{"formula": "thortveitite-type Mg2As2O7", "sg": "C2/m", "xc": "DFT (LDA)", "remark": "doubtful", "direction-averaged hole mass mh (harmonic mean) [m₀]": 1.329}
{"formula": "TaTiS2Te2", "sg": "P-6m2", "xc": "r2SCAN+D3(BJ)", "V/N [Å³ per atom]": 22.8}
{"formula": "BN", "sg": "Fmm2", "case": "+1% uniaxial strain along [010]", "xc": "rev-vdW-DF2", "longest N–X distance (X = first-shell neighbor) [Å]": 1.449, "average lateral strain [%]": 0.001}
{"formula": "AlB3N3As", "sg": "Pmm2", "xc": "PET-MAD-S 1.6 (machine-learned potential)", "remark": "doubtful: it includes the strain energy of another functional's geometry", "ΔHf [eV atom⁻¹]": -0.30}
{"formula": "2H-MoTe2", "sg": "P63/mmc", "case": "+3.6% strain applied along the [1-100] axis", "xc": "rVV10", "average lateral strain [%]": -0.811}
{"formula": "GeSiO4", "sg": "C2", "case": "biaxially strained by +2.4% in the (001) plane", "xc": "DFT (PBEsol)", "energy relative to the unstrained structure [meV atom⁻¹]": 2.931, "half-trace of the in-plane stress tensor (compression negative) [GPa]": 1.525}
{"formula": "Cd6SeSTe4", "sg": "P3", "xc": "DFT (r2SCAN)", "electron effective mass m* [m₀]": 0.10}
{"formula": "LiAgCl2", "sg": "R-3m", "xc": "PET-MAD-S 1.6 (machine-learned potential)", "lowest Γ-point phonon frequency excluding acoustic modes (imaginary reported as negative) [1/cm]": 83.95}
{"formula": "Pt2CuZn", "sg": "Fm-3m", "xc": "DFT (LDA)", "mean carrier speed at the Fermi energy [10⁵ m/s]": 10.09}
{"formula": "TaNb3As2P2", "sg": "Cm", "case": "+1.5% biaxial strain in the (010) plane", "xc": "DFT (PBEsol)", "V/N [Å³ per atom]": 16.6}
{"formula": "AuSbCl2I2", "sg": "P3m1", "xc": "PBE+D3(BJ)", "D(E) averaged from about 0.2 eV below to about 0.2 eV above EF [states/eV per atom]": 0.628}
{"formula": "GeSi5N8", "sg": "Pm", "case": "biaxially strained by -1% in the (001) plane", "xc": "PET-OMAD-S+D3(BJ) (machine-learned potential)", "energy relative to the unstrained structure [meV atom⁻¹]": 2.858, "half-trace of the in-plane stress tensor (compression negative) [GPa]": -4.312}
{"formula": "Mn5FeGe2", "sg": "Amm2", "xc": "WC", "calculated band gap Eg [eV]": 0.00}
{"formula": "AgInS2", "sg": "Ama2", "xc": "PET-OMAD-S (machine-learned potential)", "V/N [Å³ per atom]": 24.0, "observed": "AgInS2 (R-3m): volume 19.76 Å³/atom (diffraction)"}
{"formula": "ZrMoN2", "sg": "P4/mmm", "xc": "DFT (PBE)", "D(E) averaged from about 0.2 eV below to about 0.2 eV above EF [states/eV per atom]": 0.664, "mean carrier speed at the Fermi energy [10⁵ m/s]": 4.809}
{"formula": "SbSe", "sg": "P63/mmc", "xc": "DFT (PBEsol)", "remark": "doubtful", "D(E) averaged from about 0.2 eV below to about 0.2 eV above EF [states/eV per atom]": 0.490, "mean carrier speed at the Fermi energy [10⁵ m/s]": 7.524}
{"formula": "K3ClI2", "sg": "P-3m1", "case": "biaxially strained by -1.2% in the (11-20) plane", "xc": "DFT (r2SCAN)", "total (electronic + ionic) dielectric constant": 5.0}
{"formula": "Mg3Zn3SSe5", "sg": "Cm", "case": "biaxially strained by +0.75% in the (001) plane", "xc": "DFT (r2SCAN)", "unit-cell parameter a [Å]": 7.088, "lattice parameter b [Å]": 12.28, "c-axis length [Å]": 7.042, "D_calc [g/cm^3]": 4.002, "mean nearest-neighbor separation [Å]": 2.460, "shortest Zn–neighbor distance in the first coordination shell [Å]": 2.400}
{"formula": "ilmenite-type MnNiO3", "sg": "R-3", "xc": "PBEsol+U", "net magnetization [μB/atom]": 0.20, "observed": "saturation moment per atom 0.152 μB (0 K)"}
{"formula": "Na3ScF2Cl4", "sg": "I4/mmm", "case": "on the lattice of Na3ScF2Br4", "xc": "DFT (r2SCAN)", "mean nearest-neighbor separation [Å]": 2.420, "mean bond length between the Cl site and its 3 nearest neighbours [Å]": 2.782}
{"formula": "MnFe", "sg": "Pm-3m", "xc": "PET-OMat-S (machine-learned potential)", "remark": "without LO-TO splitting", "highest-frequency Γ mode without LO–TO splitting [1/cm]": 260}
{"formula": "SbGaAs2", "sg": "P-4m2", "xc": "DFT (PBE)", "D_calc [g/cm^3]": 4.884, "mean nearest-neighbor separation [Å]": 2.599, "unit-cell parameter a [Å]": 4.203, "c-axis length [Å]": 6.570, "mean bond length between the Sb site and its 4 nearest neighbours [Å]": 2.824}
{"formula": "SiSbAsO7", "sg": "P63", "case": "biaxially strained by +1.6% in the (11-20) plane", "xc": "HSE06@PBE", "calculated Eg (direct) [eV]": 3.692}
{"formula": "InAlS3", "sg": "P63/mmc", "case": "+0.5% uniaxial strain along [11-20]", "xc": "DFT (PBEsol)", "remark": "without LO-TO splitting", "highest-frequency Γ mode without LO–TO splitting [1/cm]": 448}